In experiments on CoCO3 (R-3c), the bulk modulus is 125 GPa (calcite structure, powder, 300 K, high-pressure energy-dispersive XRD). Within HSE06, Reuss's bound, as under hydrostatic pressure, cobalt carbonate (space group R-3c, rhombohedral) is found to have a bulk modulus B of 122 GPa.
ZnEu2BaO5 (space group Pnma, orthorhombic) was studied in PBE+D3, where its E_form equals -2.58 eV atom⁻¹.
Within PBE+D3, chalcopyrite copper gallium sulfide (remark: the highest polar mode's) is found to have a zone-center TO phonon frequency of 359 1/cm.
Experimentally, AlNiY (P-62m) has a = 7.039 Å (single crystal, single-crystal X-ray diffraction). Within r2SCAN0, AlNiY (space group P-62m, hexagonal) is found to have a lattice constant a of 6.967 Å and a c of 3.849 Å.
When CuCaP2O7 (P21/c) is measured, the volume is 11.77 Å³/atom (diffraction). CuCaP2O7 (space group P21/c, monoclinic) was studied in GGA-PBEsol, where its average volume per atom equals 11.7 Å3/atom.
When Na2S2 (P63/mmc) is measured, a = 4.494, c = 10.228 Å (X-ray rotation and powder photographs). beta-sodium disulfide (space group P63/mmc, hexagonal) was studied in OFR2, where its lattice constant a equals 4.421 Å and its c equals 10.090 Å.
Measurements on CoPdO2 (R-3m) find a bulk modulus of 224 GPa (delafossite, 3rd-order Birch-Murnaghan fit, high-pressure XRD). Within PBEsol, Reuss's bound at 300 K, on the crystal relaxed again in that, delafossite palladium cobaltate (space group R-3m, rhombohedral) is found to have a bulk modulus B of 214 GPa.
Pb3Bi2S6 (space group Cmcm) was studied in PBE+D3, where its theoretical bandgap energy equals 0.69 eV.
Co3CeB2 (space group P6/mmm, hexagonal) was studied in AM05, where its E_form equals -0.55 eV atom⁻¹.
Experiment gives CsF (Fm-3m) a bulk modulus of 23.5 GPa (rock-salt). Within PET-OMAD, Reuss's bound at 300 K, on a structure that the potential relaxed and DFT didn't, rock-salt CsF (space group Fm-3m) is found to have a bulk modulus B of 20 GPa.
When BeO (P63mc) is measured, the electronic permittivity is 2.95 (wurtzite). wurtzite beryllium oxide (space group P63mc, hexagonal) was studied in RPBE, where its ε∞ equals 3.10.
In experiments on Ca2Mg5Si8O24H2 (C2/m), the formation enthalpy is -12360 kJ/mol (298 K). Ca2Mg5Si8O24H2 (space group C2/m, monoclinic) was studied in GGA-PBEsol, where its E_form equals -2.82 eV atom⁻¹.
boron suboxide (space group R-3m, rhombohedral) was studied in r²SCAN, where its cohesive energy per atom equals 6.43 eV atom⁻¹.
Within r2SCAN+rVV10, NaClO3 (space group P213) is found to have a cohesive energy per atom of 2.99 eV atom⁻¹.
Experiment gives RhAs3 (Im-3) a bulk modulus of 130 GPa (skutterudite). skutterudite rhodium triarsenide was studied in vdW-DF3-opt2, where its bulk modulus B equals 121 GPa.
bismuthinite (bismuth sulfide) was studied in HSE (remark: without LO-TO splitting), where its ω_max(Γ) equals 314 1/cm.
In the lab, Cr2Ca3Si3O12 (Ia-3d) shows a C44 of 84 GPa (uvarovite, garnet, single crystal, 298 K). Within r2SCANh, Cr2Ca3Si3O12 (space group Ia-3d, cubic) is found to have a stiffness matrix element C33 of 320 GPa, a stiffness matrix element C44 of 88.9 GPa and a stiffness matrix element C66 of 88.9 GPa.
Within vdW-DF-cx, Ga3Sc5 (space group P63/mcm, hexagonal) is found to have a magnetic moment of 0.00 μ_B/atom.
When ZnTe (F-43m) is measured, the longitudinal speed of sound is 3.8 km/s (298 K) and the Debye temperature is 223 K. ZnTe (space group F-43m) was studied in revPBE, where its longitudinal elastic wave velocity equals 3.59 km/s, its vT equals 2.02 km/s and its Debye temperature (ΘD) equals 213 K.
In experiments on GaY (Cmcm), the formation enthalpy is -140 kJ/mol (powder, high-temperature direct synthesis calorimetry). GaY (space group Cmcm, orthorhombic) was studied in GGA-PBE, where its E_form equals -0.67 eV atom⁻¹.
Measurements on Hf3N4 (I-43d) find a band gap of 1.8 eV (cubic (c-Hf3N4)). Within MS2, cubic hafnium(IV) nitride (space group I-43d, cubic) is found to have a theoretical min. direct gap of 1.25 eV.
Within LAK, LaNiC2 (space group Amm2) is found to have an E_form of -0.22 eV atom⁻¹.
calcite-type iron borate (space group R-3c, rhombohedral) was studied in PBE+U (remark: without LO-TO splitting), where its ω_max(Γ) equals 1184 1/cm.
Measurements on AgInS2 (I-42d) find a volume of 24.16 Å³/atom (diffraction). chalcopyrite AgInS2 (space group I-42d) was studied in r2SCANh, where its average volume per atom equals 24.6 Å3/atom.
When YAlO3 (P63/mmc) is measured, a = 3.678, c = 10.52 Å (hexagonal). hexagonal yttrium orthoaluminate (space group P63/mmc, hexagonal) was studied in revPBE, where its lattice constant a equals 3.498 Å and its c equals 11.524 Å.
When ThOS (P4/nmm) is measured, the band gap is 2.22 eV (single crystal, single-crystal optical absorption). thorium oxysulfide (space group P4/nmm, tetragonal) (at the r2SCAN geometry) was studied in PBE0, where its theoretical bandgap energy equals 2.74 eV.
Measurements on ErFeO3 (Pnma) find a volume of 11.15 Å³/atom (diffraction). ErFeO3 orthoferrite was studied in r2SCAN0, where its average volume per atom equals 10.9 Å3/atom.
zinc chromite (space group Fd-3m, cubic) was studied in r2SCANh, where its stiffness matrix element C33 equals 291 GPa, its stiffness matrix element C44 equals 98.0 GPa and its stiffness matrix element C66 equals 98.0 GPa.
When NaFeO2 (R-3m) is measured, the saturation moment per atom is 1.25 μB (in a saturating field, pulsed-field magnetization to 25 T). NaFeO2 (space group Pna21) was studied in vdW-DF2 (remark: in its own antiferromagnetic order), where its magnetic moment equals 0.00 μ_B/atom.
In experiments on YB4 (P4/mbm), the formation enthalpy is -261.7 kJ/mol (UB4 type, 298 K, reaction calorimetry with Pt). yttrium tetraboride (space group P4/mbm, tetragonal) was studied in PBE+D3, where its E_form equals -0.64 eV atom⁻¹.
CuPbAsS3 (space group Pmn21, orthorhombic) was studied in optB86b-vdW, where its E_form equals -0.35 eV atom⁻¹.
Experimentally, Ni3Si (Pm-3m) has a formation enthalpy of -0.385 eV/atom (β', cubic). trinickel silicide (space group Pm-3m, cubic) was studied in vdW-DF-cx, where its E_form equals -0.49 eV atom⁻¹.